Crystal  Symmetry  Case  Functional  Remark  Result  experiment
CuPF₄  Cmmm  8 GPa  optB88-vdW  -  N(E) within ~0.2 eV of EF 0.449 states/eV per atom; spin polarisation in the vicinity of the Fermi level -62.90 %; largest single-site spin moment (m_max) 0.168 Bohr magnetons  -
PbGaTi₆  P6̄m2  2 GPa  r²SCAN+SOC  doubtful  N(E) within ~0.2 eV of EF 0.731 states/eV per atom  -
MnMoP₂  P3̄m1  -  DFT (PBE)  -  N(E) within ~0.2 eV of EF 0.527 states/eV per atom; mean Fermi speed 3.736 10⁵ m/s; spin polarisation in the vicinity of the Fermi level 0.49 %; largest single-site spin moment (m_max) 1.765 Bohr magnetons  -
In₂NSb  P4̄m2  -  DFT (PBEsol)  doubtful  N(E) within ~0.2 eV of EF 0.394 states/eV per atom; mean Fermi speed 5.556 10⁵ m/s  -
PtNi₃  P6̄m2  cell parameters taken from Ni₃Fe  DFT (PBEsol)  -  N(E) within ~0.2 eV of EF 1.823 states/eV per atom; mean Fermi speed 2.258 10⁵ m/s; spin polarisation in the vicinity of the Fermi level -79.65 %; largest single-site spin moment (m_max) 0.732 Bohr magnetons  -
Al₃AsS₃  R3m  -  DFT (PBE)  -  N(E) within ~0.2 eV of EF 0.430 states/eV per atom  -
GeV3C3Sn  Pmm2  at 2 GPa  DFT (PBEsol)  -  N(E) within ~0.2 eV of EF 0.528 states/eV per atom  -
ordered Sn₀.₅Ge₀.₅  P3m1  -  DFT (PBEsol)  -  N(E) within ~0.2 eV of EF 0.116 states/eV per atom  -
ZrSeTe  P6̄m2  -  rev-vdW-DF2  doubtful  N(E) within ~0.2 eV of EF 0.416 states/eV per atom  -
SnNiAg₂  Pm  biaxially strained by +2.25% in the (001) plane  DFT (PBE)  -  N(E) within ~0.2 eV of EF 0.414 states/eV per atom  -
W2C  P-31m  -  DFT (PBEsol)  -  N(E) within ~0.2 eV of EF 0.549 states/eV per atom; isotropic shear modulus μ (Hill approximation) 183.5 GPa; Young's modulus (Voigt–Reuss–Hill average) 470.1 GPa; total energy with respect to the Pbcn structure 15.20 meV atom⁻¹; ν_VRH 0.281; longitudinal wave speed cL in a polycrystal 5.945 km s⁻¹  Young's modulus 444 GPa (polycrystal, extrapolated to zero porosity from the density dependence), Poisson's ratio 0.286 (polycrystal)
Ni₃Pd  Cmmm  -  DFT (PBE)  -  N(E) within ~0.2 eV of EF 1.649 states/eV per atom; mean Fermi speed 2.402 10⁵ m/s; spin polarisation in the vicinity of the Fermi level -79.69 %; largest single-site spin moment (m_max) 0.799 Bohr magnetons  -